Simulation summary

Q: What does TASK give for Sc2Ga3N5 (space group Imm2)?
A: The theoretical smallest direct gap is 3.655 eV.

Q: What does HSE12 give for InGaS₂ (space group R3m) (uniaxially strained by +1% along [0001], zero transverse strain)?
A: The theoretical smallest direct gap is 2.372 eV.

Q: What does GGA-PBEsol give for magnesium sesquicarbide (space group C2/m)?
A: The theoretical smallest direct gap is 2.394 eV.

Task: estimate the HSE06 hybrid DFT result for tellurium dioxide (space group Fdd2) (at p = 5 GPa).
Answer: theoretical smallest direct gap 5.386 eV
Experimentally, TeO2 (alpha-TeO2 (paratellurite), P41212) at ambient pressure has a smallest direct gap of 3.79 eV (powder, diffuse reflectance spectroscopy).

Q: What does HSE06+D3(BJ) give for BiSb₃STe₅ (space group Pm)?
A: The theoretical smallest direct gap is 0.220 eV.

Q: What does BLYP+D3 give for BaInP (space group P3m1) (in the unit cell of SrInP)?
A: The theoretical smallest direct gap is 0.836 eV.

Q: What does GGA-PBEsol give for MgCdTeS (space group Pm) (shear strain of +5.4% between the [001] and [010] directions)?
A: The theoretical smallest direct gap is 1.032 eV.

Task: estimate the GW (G0W0@r²SCAN) result for BaSbO₃ (space group R3̄) (-2.25% (112̄0) biaxial strain, out-of-plane dimension fixed).
Answer: theoretical smallest direct gap 2.966 eV
When unstrained BaSbO3 (breathing-distorted cubic perovskite, Fm-3m) is measured, the smallest direct gap is 2.54 eV (powder, 300 K, diffuse reflectance spectroscopy).

Task: estimate the LDA (VWN) result for Sr2Ca2Sb2S (space group I4/mmm) (on the lattice of Sr2Ca2Bi2S).
Answer: theoretical smallest direct gap 1.077 eV

Q: What does DD-RSH-CAM give for PdO2 (space group R-3m) (on the lattice of NiO2)?
A: The theoretical smallest direct gap is 3.781 eV.

Task: estimate the HSE06 hybrid DFT result for CsLiCu₂Br₄ (space group I222).
Answer: theoretical smallest direct gap 4.292 eV

Task: estimate the DD-r²SCANH result for KNa₂CuO₂ (space group I4/mmm).
Answer: theoretical smallest direct gap 5.370 eV